Simulation summary

compound  symmetry  functional  remark  calculated band gap [eV]  measured
Sn2Ti5C3  R-3m  r2SCAN meta-GGA  -  0.00  -
Pb2CoWO6  C2/m  HSE06 hybrid DFT  -  2.82  -
TiZr3Sr4O12  I4mm  HSE06 hybrid DFT  -  4.40  -
Ag2HgGeTeSe3  P1  r2SCAN+rVV10  -  0.60  -
V4Mn3GdO12  Im-3  HSE06 hybrid DFT  -  1.54  -
Ga5Sc3O12  Cm  HSE06 hybrid DFT  -  4.87  -
Zn9Mg17CuO27  Cm  HSE06 hybrid DFT  -  3.26  -
HoSr2SbO6  Fm-3m  HSE06 hybrid DFT  4f levels left out  5.46  -
Zr5YN4  C2/m  r2SCANh  -  0.00  -
RaPbCl2F2  P4mm  HSE06 hybrid DFT  -  4.96  -
GeSe2  P42/nmc  HSE06+D3  -  1.15  GeSe2 (P21/c): band gap = 2.74 eV (at an unstated temperature)
YGd3O6  Ia-3  HSE06 hybrid DFT  -  5.29  -
Rh8CrK7Rb16Cl48  P1  HSEsol  -  2.08  -
chalcopyrite GaAgTe2  -  HSE06+D3  -  1.39  band gap = 1.32 eV (chalcopyrite, 298 K, direct)
TlPrTe4  P4/nbm  HSE06 hybrid DFT  4f levels left out  0.64  -
HoTaO4  P2/c  an optimally tuned hybrid  4f levels left out  6.47  -